Simulation summary

| compound | symmetry | case | method | remark | CBM depth below vacuum [eV] | experiment |
|---|---|---|---|---|---|---|
| Tl5F3Br2 (010) | C2/m, no. 12 | 4.3 Å film | HSE03+SOC | - | 1.90 | - |
| In2SnS (110) | I-42d, no. 122 | 8.8 Å film | MS0 | - | 3.83 | - |
| ScBr3 (scandium bromide) | R-3, no. 148 | freestanding sheet, 1 layer | HSE12 | - | 3.50 | - |
| Li2TlAsI6 | R-3 | (10-10) surface, 8.3 Å film | DFT (r2SCAN) | - | 4.76 | - |
| Mn2ZrWO8 | Cmmm | (010) surface, 10.5 Å film | HSEsol | not the ground state | 5.32 | - |
| MgNb2S4 | Pnnm | (100) surface, 14.3 Å film | TASK | - | 4.16 | - |
| orthorhombic germanium monosulfide | Pnma, no. 62 | freestanding sheet, 1 layer | MS2 | - | 3.37 | GeS (Pnma): electron affinity 4.11 eV (photoemission ionisation energy minus band gap) |
| MnCr2O8 | - | sheet | DFT (r2SCAN) | - | 7.15 | - |